Compound, Symmetry, experiment, Theory, Bulk modulus B0 [GPa]
W₅B₂₁, "P6₃/m, #176", -, r2SCAN+D4, 298
PrRu₄P₁₂, "Im3̄, #204", "bulk modulus = 207 GPa (give or take 12, at room temperature, by x-ray diffraction under pressure, on a powder)", r2SCAN0, 192
wurtzite cadmium sulfide, "P6₃mc, #186", bulk modulus = 62 GPa, revPBE+D3, 59
TlSe-type thallium indium diselenide, -, -, vdW-DF2, 22
lithium azide, "C2/m, #12", bulk modulus = 19.1 GPa (equation of state), r2SCAN0, 41
lithium metagermanate, "Cmc2₁, #36", -, rVV10, 74
CuAs2O4, P42/mbc, -, "PBE0, Reuss's bound, as under hydrostatic pressure", 17
Mn2SiO4, Pnma, bulk modulus = 128.8 GPa (ultrasonic resonance), GGA-PBEsol, 125
CeCu₂Si₂, "I4/mmm, #139", bulk modulus = 120 GPa, r2SCAN+D3, 119
orthorhombic aluminum tungstate, -, -, "MS2, Reuss's bound, as under hydrostatic pressure", 52
otavite (cadmium carbonate), -, "bulk modulus = 98 GPa (powder, 295 K, X-ray P-V data to 7.3 GPa)", PBE+D3, 98
ω-tungsten diboride, -, "bulk modulus = 349 GPa (powder, ultrasonic)", r2SCAN meta-GGA, 338